With PET-OMAD-S+D3(BJ) (machine-learned potential), we obtain for PbHgSeTe in #186 (under biaxial strain of +0.8% in the (0001) plane) a volume of 32.6 Å³/atom.

With GFN1-xTB (tight binding), we obtain for In4PAs2Sb in #160 (under biaxial strain of -1.5% in the (0001) plane) a volume of 28.7 Å³/atom.

With DFT (PBE), we obtain for InGa3Sb4 in R3m a volume of 31.7 Å³/atom.

Calculations on LuTaO4 in #115 (under an applied pressure of 6 GPa) with PET-MAD-S 1.6 (machine-learned potential) yield a volume of 10.7 Å³/atom. Experiment gives LuTaO4 (P2/c) at ambient pressure a volume of 11.92 Å³/atom (diffraction).

Calculations on Ir2Co5Ni in C2/m (-0.8% uniaxial strain along [100]) with MACE-MPA-0 (machine-learned potential) yield a volume of 12.0 Å³/atom.

With DFT (PBE), we obtain for TaWMoP3 in #38 (uniaxial strain ε = -1.2% along [100]) a volume of 15.1 Å³/atom.

Calculations on CrAuZn2 in #123 with DFT (PBEsol) (remark: not the ground state) yield a volume of 14.6 Å³/atom.

With PBE+U, we obtain for Sr2GdBiO6 in #14 a volume of 15.7 Å³/atom.

Calculations on InBNP in #156 with rev-vdW-DF2 yield a volume of 13.8 Å³/atom.

With PET-OMat-S (machine-learned potential), we obtain for Ta3Nb3C2N4 in #6 (under biaxial strain of -1.5% in the (010) plane) a volume of 11.6 Å³/atom.

Calculations on Hf5S2Se8 in P-3m1 with PET-OMat-S+D3(BJ) (machine-learned potential) yield a volume of 23.7 Å³/atom.

Calculations on Hf2ZrS6 in #164 with r2SCAN+D3(BJ) yield a volume of 22.3 Å³/atom.

Calculations on La4BiSb3 in #221 with DFT (PBE) yield a volume of 35.6 Å³/atom.

With DFT (PBEsol), we obtain for LiFeS2O8 in #12 (under biaxial strain of +0.75% in the (100) plane) a volume of 11.7 Å³/atom.

Calculations on CdZn2Te3 in #156 (uniaxial strain ε = -2% along [1-100]) with bond-order (force field) yield a volume of 29.3 Å³/atom.

With GFN1-xTB (tight binding), we obtain for Bi6Te5Se in P3m1 (-3% biaxial strain in the (0001) plane) a volume of 29.6 Å³/atom.